MgO (Fm-3m); rSCAN; theoretical E_gap 5.21 eV [expt.: band gap = 7.8 eV (magnesia)]
ordered Si0.5Ge0.5 (No. 156); GGA-PBEsol; theoretical E_gap 0.31 eV [expt.: Si0.5Ge0.5 (alloy, amorphous): optical gap = 1.43 eV (film, hydrogenated a-Si,Ge:H, about 50 at.% Ge, magnetron sputtered, Tauc plot)]
WMoS2Se2 (P3m1); GFN1-xTB (tight binding) (remark: doubtful: it relaxed to a cell whose proportions differ from the given one's by over 8%); theoretical E_gap 0.00 eV [expt.: WMoS2Se2 (alloy, P63/mmc): optical gap = 1.74 eV (nanostructure, UV-Vis absorbance)]
GaB5N3As3 (No. 156), external pressure of 4.5 GPa; rev-vdW-DF2; theoretical E_gap 0.00 eV
ordered MoSe0.5Te1.5 (No. 156); DFT-LDA; theoretical E_gap 0.55 eV
trigonal LiNbO3; HSE06@PBE; theoretical E_gap 5.45 eV [expt.: optical gap = 3.72 eV (single crystal, nominally pure, congruent composition (Li-deficient), optical transmission edge)]
LiNbO3-type MgSiO3; GGA-PBE; theoretical E_gap 5.50 eV [expt.: MgSiO3 (enstatite, Pbca): band gap = 8.8 eV (300 K, normal-incidence specular reflectance)]
S (No. 154), under uniaxial strain of -1.5% in the [1-100] direction; GW (G₀W₀@PBE); theoretical E_gap 2.85 eV [expt.: unstrained S (Fddd): band gap = 2.6 eV (300 K)]
TaNbO5 (tantalum niobium oxide) (No. 10), biaxially strained by -0.75% in the (001) plane; GGA-PBEsol; theoretical E_gap 1.87 eV
ScInAlN3 (scandium indium aluminum nitride) (No. 156), under uniaxial strain of -1.5% in the [1-100] direction; GGA-PBE; theoretical E_gap 1.68 eV
ordered Ga0.5Al1.5O3 (No. 146), biaxially strained by +1.6% in the (0001) plane; HSE06@PBE; theoretical E_gap 5.89 eV [expt.: Ga0.5Al1.5O3 (alloy, R-3c): band gap = 7.88 eV (film, XPS energy-loss onset)]
Zr5WN6 (C2/m); optB88-vdW; theoretical E_gap 0.00 eV
SnC2O6 (No. 21); HSE06@PBE; theoretical E_gap 4.01 eV
CaIn2Si2 (calcium indium silicide) (No. 99), biaxially strained by +2% in the (001) plane; revTPSS; theoretical E_gap 0.00 eV
Ge7Sn (P3m1), +3% biaxial strain in the (0001) plane; HSE (remark: doubtful: the step to a band edge, which was taken from another method's bands, may not hold here); theoretical E_gap 0.00 eV [expt.: Ge7Sn (alloy, Fd-3m): band gap = 0.49 eV (film, 4 K, photoluminescence peak)]
In5GaPAs5 (No. 156), biaxially strained by -1.5% in the (0001) plane; GGA-PBEsol; theoretical E_gap 0.00 eV
CdSe (cadmium selenide) (No. 154); HSE; theoretical E_gap 0.84 eV [expt.: CdSe (P63mc): band gap = 1.8 eV (0 K)]
SnPtS4, sheet, +2% uniaxial strain along a shortest lattice vector; HSE; theoretical E_gap 2.22 eV
HfSi3C2Ge2 (No. 38); GGA-PBE; theoretical E_gap 0.00 eV
β-Lu2Si2O7, same cell size and shape as In2Si2O7; GGA-PBE; theoretical E_gap 4.85 eV [expt.: unstrained Lu2Si2O7 (C2/m): optical gap = 7.15 eV (10 K, exciton peak in synchrotron VUV luminescence excitation)]
HfSiO4 (No. 141); HSE06@PBE; theoretical E_gap 7.48 eV [expt.: HfSiO4 (amorphous): band gap = 6.0 eV]
Au5CuSn6 (P-3m1), +1.6% biaxial strain in the (0001) plane, other dimensions held; GGA-PBEsol; theoretical E_gap 0.00 eV
HfSn3S8 (hafnium tin sulfide) (No. 166); WC; theoretical E_gap 0.58 eV
SnGeSi2O8 (No. 5), biaxially strained by +1.5% in the (001) plane; HSE06@PBE; theoretical E_gap 5.15 eV